{"formula": "K2ThSnS4", "sg": "P2/m", "xc": "PBEsol", "theoretical band gap [eV]": 1.29}
{"formula": "Cu5Ge", "sg": "P2/m", "xc": "HSE06", "theoretical band gap [eV]": 0.00}
{"formula": "Co2NiCu3Sn6", "sg": "R-3", "case": "pressure: 16 GPa", "xc": "HSE06", "theoretical band gap [eV]": 0.00}
{"formula": "CuAu-ordered copper indium sulfide", "sg": "P-4m2", "measured": "CuInS2 (I-42d): band gap 1.5 eV (optical absorption and thermoreflectance)", "xc": "HISS", "theoretical band gap [eV]": 1.82}
{"formula": "Ta2WAl3", "sg": "R-3m", "case": "on the lattice of Hf2WAl3", "xc": "HSE06", "theoretical band gap [eV]": 0.00}
{"formula": "B20 CoSi", "sg": "P213", "xc": "HISS", "theoretical band gap [eV]": 0.00}
{"formula": "HfSn3SSe7", "sg": "P3m1", "xc": "B3LYP", "theoretical band gap [eV]": 1.55}
{"formula": "Ti4PdAg3", "sg": "P4/mmm", "xc": "HSE12s", "theoretical band gap [eV]": 0.00}